At the HSE06@PBE level, NaPb2O6I in Fm-3m shows a computed band gap of 4.22 eV.
In the lab, unstrained CdS (P63mc) shows a band gap of 2.4 eV (295 K). According to PBE+D3(BJ), wurtzite CdS in P63mc (-2% uniaxial strain along [11-20]) has a computed band gap of 1.09 eV.
At the HSEsol level, VSn2S5Se in P3m1 shows a computed band gap of 0.00 eV.
As measured, Ge0.25Si0.75 (diamond-type random alloy, Fd-3m) has a highest zone-centre phonon of 502 cm⁻¹ (film, 300 K, Raman scattering). At the PW91 level, ordered Ge0.25Si0.75 in P3m1 (remark: without LO-TO splitting) shows a highest zone-center phonon of 479 cm-1.
At the PBE+D3(BJ) level, barium monogermanide in Cmcm (+2% [100] uniaxial strain) shows a density of states within about 0.2 eV of the Fermi level of 0.316 states/eV per atom and a mean Fermi velocity of 3.782 10⁵ m/s.
At the SevenNet-l3i5 (machine-learned potential) level, Pt2Pd in P-3m1 shows a lowest optical phonon at the zone centre (negative if imaginary) of 72.34 cm⁻¹.
According to DFT (r2SCAN), TiZrCu in I4mm (constrained to the HfZrCu lattice) has a density of states within about 0.2 eV of the Fermi level of 0.613 states/eV per atom and a mean Fermi velocity of 3.112 10⁵ m/s.
At the DFT (PBE) level, Pb2Hg2SeTe3 in Cm (remark: doubtful) shows a hole mass (harmonic mean over directions) of 0.177 m_e.
According to DFT (PBEsol), RuNi in R-3m has a density of states within about 0.2 eV of the Fermi level of 1.334 states/eV per atom and a mean Fermi velocity of 3.613 10⁵ m/s.
At the WC level, Cu2ScGaO4 in P-31m (remark: doubtful: it includes the strain energy of another functional's geometry) shows an energy relative to the P-3m1 order of 9.571 meV/atom.
According to DFT (PBEsol), K2AuAsCl6 in Fm-3m has a lattice constant a of 10.16 Å, a density of 3.564 g/cm³ and a mean distance to the nearest neighbour of 2.719 Å.
At the PBE+D3(BJ) level, Sn2Pt2S7Se in P3m1 ((0001) plane strained biaxially by -1.5%) shows a strain normal to the (0001) plane of 2.135 %.